1. AlGaZnSc (Pmmm), neutral antisite Al on the Sc sublattice, 32-site supercell: HSE06 hybrid DFT density of states within about 0.4 eV of the Fermi level 0.284 states/eV per atom
2. In6Pt4Ba (P-6m2), neutral In monovacancy (11-fold site), 33-site supercell: HSE03 density of states within about 0.4 eV of the Fermi level 0.343 states/eV per atom
3. La3Ag2NiGaSn2 (Amm2): DFT (PBEsol) density of states within about 0.4 eV of the Fermi level 0.642 states/eV per atom, energy of mixing from La3Ag2NiSn3 and La3Ag2NiGa3 in the P-62m structure -1.525 meV/atom
4. LiMgSc8Ag2Zn4 (P2/m): BEEF-vdW density of states within about 0.4 eV of the Fermi level 1.022 states/eV per atom
5. GaInCa2N2 (P4mm): HSE06 hybrid DFT (remark: doubtful) density of states within about 0.4 eV of the Fermi level 0.083 states/eV per atom
6. Sr3ZrFe2O9 (P-3m1): r2SCAN meta-GGA density of states within about 0.4 eV of the Fermi level 0.083 states/eV per atom, spin polarisation near the Fermi level 70.86 %, largest spin moment on one atom 3.360 μB
7. TiMoS2Se2 (Pm), neutral S vacancy (site 2 of 4), 24-atom cell: r2SCAN+rVV10 density of states within about 0.4 eV of the Fermi level 0.339 states/eV per atom
8. Pt3Si (C2/m), substitutional Al impurity at the Si site, 1/8 substitution: DFT (PBEsol) density of states within about 0.4 eV of the Fermi level 0.378 states/eV per atom
9. Ga10AgLa2 (C2/m): DFT (PBEsol) density of states within about 0.4 eV of the Fermi level 0.304 states/eV per atom
10. V2P (Pnma), substitutional Mo impurity at the vanadium site (13-fold site), 1/16 substitution: r2SCAN+SOC density of states within about 0.4 eV of the Fermi level 0.766 states/eV per atom
11. Mn5B2Ge (Fmmm), neutral antisite B on the Ge sublattice, 32-site supercell: r2SCAN meta-GGA density of states within about 0.4 eV of the Fermi level 0.500 states/eV per atom, spin polarisation near the Fermi level 29.51 %, net spin moment of the cell 38.13 μB, largest spin moment on one atom 2.614 μB
12. Fe2Zr3Si3 (Cmcm), substitutional Ge impurity at the Si site (next to 2 Fe and 7 Zr), 1/18 substitution: DFT-LDA density of states within about 0.4 eV of the Fermi level 0.843 states/eV per atom
13. Ni4MnY2P3 (P-4m2), neutral Ni monovacancy (site 2 of 3), 40-site supercell: r2SCAN+rVV10 density of states within about 0.4 eV of the Fermi level 0.512 states/eV per atom, spin polarisation near the Fermi level 1.88 %, net spin moment of the cell 16.21 μB, largest spin moment on one atom 3.665 μB
14. Mn2Sr2O5 (Pbam): DFT (PBEsol) (remark: not the ground state) density of states within about 0.4 eV of the Fermi level 0.091 states/eV per atom, spin polarisation near the Fermi level 43.42 %, largest spin moment on one atom 3.191 μB; vs measured: ordered moment = 3.44 μB (for Mn, at 20 K, by neutron diffraction, on a powder)
15. FeCo (Pm-3m): DFT-LDA density of states within about 0.4 eV of the Fermi level 1.067 states/eV per atom, spin polarisation near the Fermi level -66.94 %, largest spin moment on one atom 2.560 μB; vs measured: ordered moment = 2.9 μB (for Fe, ordered alloy, neutron diffraction and magnetometer)
16. A15 W3Si, substitutional Al impurity at the Si site, 1/8 substitution: r2SCAN+D3(BJ) density of states within about 0.4 eV of the Fermi level 0.406 states/eV per atom